When Ba2ZnO3 (space group Cmcm) is calculated with DFT (r2SCAN), the formation energy is -2.4 eV/atom.
When L12 MgPt3 is calculated with DFT (r2SCAN), the formation energy is -0.6 eV/atom. Measurements on it find a formation enthalpy of -178 kJ/mol (powder, 298 K, solution calorimetry in tin).
We ran r2SCAN+rVV10 on Rb7NaZn2O6 (space group P-1) and found that its formation energy is -1.4 eV/atom.
When LiSn3 (space group I4/mmm) is calculated with DFT (r2SCAN), the formation energy is 0.0 eV/atom.
We ran DFT (r2SCAN) on LuPO4 (space group Cmcm) and found that its formation energy is -3.2 eV/atom. When LuPO4 (I41/amd) is measured, the formation enthalpy is -1956 kJ/mol (powder, 298.15 K, oxide-melt solution calorimetry).
We ran DFT (r2SCAN) on NaTaO2 (space group P-6m2) and found that its formation energy is -2.4 eV/atom.
When CsInSBr2 (space group Cm) is calculated with r2SCAN+rVV10, the formation energy is -1.3 eV/atom.
When LiBeSi (space group P4/nmm) is calculated with DFT-PBE, the formation energy is 0.0 eV/atom.
When PdCu3Zn4 (space group Im-3m) is calculated with DFT (r2SCAN), the formation energy is -0.2 eV/atom.
When W2TcSbSe5 (space group Cm) is calculated with optB86b-vdW, the formation energy is -0.4 eV/atom.
We ran DFT (r2SCAN) on RhPdAl2 (space group P4/mmm) and found that its formation energy is -1.0 eV/atom.
We ran DFT (r2SCAN) on Li5P (space group P6/mmm) and found that its formation energy is -0.4 eV/atom.